{"compound": "Ag2SiAs2", "space_group": "No. 122", "method": "DFT (r2SCAN)", "mean electronic permittivity": 14.00}
{"compound": "1T-hafnium(IV) sulfide", "space_group": "No. 164", "method": "DFT (r2SCAN)", "mean electronic permittivity": 7.50, "mean static permittivity": 24.1, "mean polar phonon [meV]": 36, "mean phonon [meV]": 27, "measured": "electronic permittivity 6.2 (CdI2 type, in the basal plane, 298 K, infrared reflectance), static permittivity 20.5 (CdI2 type, in the basal plane, 298 K, infrared reflectance)"}
{"compound": "Ga7AlSb8", "space_group": "F-43m", "method": "r²SCAN+rVV10 and r²SCAN", "mean electronic permittivity": 14.43}
{"compound": "Rb3As (trirubidium arsenide)", "space_group": "No. 194", "method": "r²SCAN+rVV10 and r²SCAN", "mean electronic permittivity": 6.83}
{"compound": "BaAgSb", "space_group": "P63/mmc", "method": "r²SCAN+rVV10 and r²SCAN", "mean electronic permittivity": 12.52}
{"compound": "Bi2GeSe4", "space_group": "R3m", "method": "r²SCAN+rVV10 and r²SCAN", "mean electronic permittivity": 21.08}
{"compound": "CsIn3", "space_group": "No. 119", "method": "DFT (r2SCAN)", "mean electronic permittivity": 36.17}
{"compound": "orthorhombic perovskite potassium metaniobate", "method": "DFT (r2SCAN)", "mean electronic permittivity": 4.89, "measured": "electronic permittivity 4.69"}
{"compound": "La3NbO7", "space_group": "Cmcm", "method": "DFT (r2SCAN)", "mean electronic permittivity": 4.68}
{"compound": "LaCuZnP2", "space_group": "No. 156", "method": "DFT (r2SCAN)", "mean electronic permittivity": 16.01}
{"compound": "Bi5Nb3O15", "space_group": "No. 30", "method": "r²SCAN+rVV10 and r²SCAN", "mean electronic permittivity": 5.60}
{"compound": "CsGaHP3O10", "space_group": "No. 5", "method": "DFT (r2SCAN)", "mean electronic permittivity": 2.41}
{"compound": "CdAlBiTe", "space_group": "No. 160", "method": "r²SCAN+rVV10 and r²SCAN", "mean electronic permittivity": 11.45}
{"compound": "In2TeSe", "space_group": "No. 187", "method": "r²SCAN+rVV10 and r²SCAN", "mean electronic permittivity": 8.44}
{"compound": "Cu2GaAlSe4", "space_group": "No. 121", "method": "DFT (r2SCAN)", "mean electronic permittivity": 8.22, "measured": "CuAl0.5Ga0.5Se2 (alloy, I-42d): electronic permittivity 6.48 (single crystal, in the basal plane, from reflectivity at 3000-4000 cm-1, infrared reflectivity)"}
{"compound": "Zn2Ti3O8", "space_group": "P63mc", "method": "DFT (r2SCAN)", "mean electronic permittivity": 5.25}
{"compound": "strontium hexagallate magnetoplumbite", "method": "DFT (r2SCAN)", "mean electronic permittivity": 3.88}
{"compound": "SrSiO3 (strontium metasilicate)", "space_group": "No. 2", "method": "DFT (r2SCAN)", "mean electronic permittivity": 2.70, "mean static permittivity": 8.0, "mean polar phonon [meV]": 52, "mean phonon [meV]": 54, "measured": "SrSiO3 (C2/c): static permittivity 7 (approximate value)"}
{"compound": "In4As3P", "space_group": "P-43m", "method": "r²SCAN+rVV10 and r²SCAN", "mean electronic permittivity": 12.07}
{"compound": "CoSb3 (cobalt triantimonide)", "space_group": "No. 204", "method": "DFT (r2SCAN)", "mean electronic permittivity": 26.54, "measured": "electronic permittivity 25.6 (far-infrared reflectivity)"}
{"compound": "Ag2SnTeS2", "space_group": "Imm2", "method": "r²SCAN+rVV10 and r²SCAN", "mean electronic permittivity": 9.24}
{"compound": "Ba3WO6", "space_group": "Fm-3m", "method": "DFT (r2SCAN)", "mean electronic permittivity": 4.18}
{"compound": "Mg6Sn2Si", "space_group": "No. 71", "method": "DFT (r2SCAN)", "mean electronic permittivity": 14.49}
{"compound": "Ti2Pd2GaSb", "space_group": "No. 122", "method": "DFT (r2SCAN)", "mean electronic permittivity": 21.90}
{"compound": "Ag2In2SeS3", "space_group": "No. 5", "method": "r²SCAN+rVV10 and r²SCAN", "mean electronic permittivity": 7.01}
{"compound": "CuIn4AlSe8", "space_group": "P-42m", "method": "r²SCAN+rVV10 and r²SCAN", "mean electronic permittivity": 7.63}
{"compound": "MgAgP", "space_group": "No. 216", "method": "DFT (r2SCAN)", "mean electronic permittivity": 11.85}
{"compound": "HfFeIrAl", "space_group": "No. 216", "method": "DFT (r2SCAN)", "mean electronic permittivity": 28.81}
{"compound": "BiSbTe2S", "space_group": "R3m", "method": "r²SCAN+rVV10 and r²SCAN", "mean electronic permittivity": 20.49}
{"compound": "ZnGeP2 (zinc germanium diphosphide)", "space_group": "No. 115", "method": "DFT (r2SCAN)", "mean electronic permittivity": 11.07, "measured": "ZnGeP2 (chalcopyrite, I-42d): electronic permittivity 10.07"}
{"compound": "CaBPO5", "space_group": "P3121", "method": "DFT (r2SCAN)", "mean electronic permittivity": 2.79}
{"compound": "HoPtSb", "space_group": "F-43m", "method": "DFT (r2SCAN)", "mean electronic permittivity": 18.09}